DFT results

## Ti5MoAl2 (space group I4/mmm)
r²SCAN results
E_f: -0.28 eV atom⁻¹

## CoMn2S3 (space group P-4m2)
r²SCAN+rVV10 results
E_f: -0.89 eV atom⁻¹

## InAlO3 (space group Pnma)
HSE results
E_f: -2.33 eV atom⁻¹

## Ni3BiN (space group Cmcm)
r²SCAN+rVV10 results
E_f: 0.17 eV atom⁻¹

## FeBeSi2 (space group Fm-3m)
r²SCAN results
E_f: 0.22 eV atom⁻¹

## Y2MoN3 (space group C2/m)
r²SCAN results
E_f: -1.40 eV atom⁻¹

## PtIrBr7 (space group Pnma)
r²SCAN+rVV10 results
E_f: -0.35 eV atom⁻¹

## ScIn3Se6 (space group P21/m)
r²SCAN+rVV10 results
E_f: -0.97 eV atom⁻¹

## Bi2Cu2Se5 (space group P6_3/mmc)
r²SCAN+rVV10 results
E_f: -0.24 eV atom⁻¹

## Li5Mn7O16 (space group Pnnm)
r²SCAN+U results
E_f: -2.08 eV atom⁻¹

## spinel CoRh2S4
r²SCAN results
E_f: -0.62 eV atom⁻¹

## KMnCl3 (space group Pnma)
r²SCAN+U+rVV10 results
E_f: -1.91 eV atom⁻¹
experiment: KMnCl3 (phase not stated): formation enthalpy = -223.4 kcal/mol (298 K, solution calorimetry)

## FeScSe3 (space group C2/m)
r²SCAN+rVV10 results
E_f: -1.10 eV atom⁻¹

## AuSn5Ge (space group Cm)
r²SCAN results
E_f: 0.17 eV atom⁻¹

## K2SnSi3O9 (space group R3)
r²SCAN results
E_f: -2.69 eV atom⁻¹

## Co2In2Si3 (space group P-3m1)
r²SCAN results
E_f: -0.25 eV atom⁻¹

## GeS2 (space group Ibam), NSP calculation
r²SCAN+rVV10 results
E_f: -0.36 eV atom⁻¹
experiment: GeS2 (P21/c): formation enthalpy = -125 kJ/mol (at 298 K, by fluorine bomb calorimetry)

## As2PoTe2 (space group R-3m)
r²SCAN+D4 results
E_f: 0.06 eV atom⁻¹

## Ba2WPN5 (space group Pmc2_1)
r²SCAN results
E_f: -0.96 eV atom⁻¹

## Cu2Co3O5 (space group P3m1)
r²SCAN results
E_f: -1.08 eV atom⁻¹

## FeP3N6 (space group Ibam)
r²SCAN+rVV10 results
E_f: -0.46 eV atom⁻¹

## Sr7Al2Cr2Ti4Si2O17 (space group I4/mmm)
r²SCAN results
E_f: -2.89 eV atom⁻¹

## Hf2Os5Al3 (space group R-3m), no spin
r²SCAN results
E_f: -0.54 eV atom⁻¹

## Zr8CoPd8CuPb8 (space group P-42m)
r²SCAN results
E_f: -0.52 eV atom⁻¹

## Cr2WSe5 (space group P-3)
r²SCAN+rVV10 results
E_f: -0.70 eV atom⁻¹

## tetragonal CsN3 (space group I4/mcm)
r²SCAN results
E_f: -0.19 eV atom⁻¹
experiment: formation enthalpy = -2.4 kcal/mol, or -0.026 eV/atom (298 K)

## L10 MnIr (space group P4/mmm)
r²SCAN results
E_f: -0.47 eV atom⁻¹

## KTlHfTiTe4 (space group P2/m)
r²SCAN results
E_f: -0.88 eV atom⁻¹

## CaSc2Si2 (space group Pnma), NSP calculation
r²SCAN results
E_f: -0.55 eV atom⁻¹

## Zn2Sn2As3P (space group P-3m1)
r²SCAN+rVV10 results
E_f: -0.03 eV atom⁻¹

## NaCaNb3W3O18 (space group P-3m1)
r²SCAN results
E_f: -2.57 eV atom⁻¹

## Ag3VO4 (space group Pna21)
HSEsol results
E_f: -1.11 eV atom⁻¹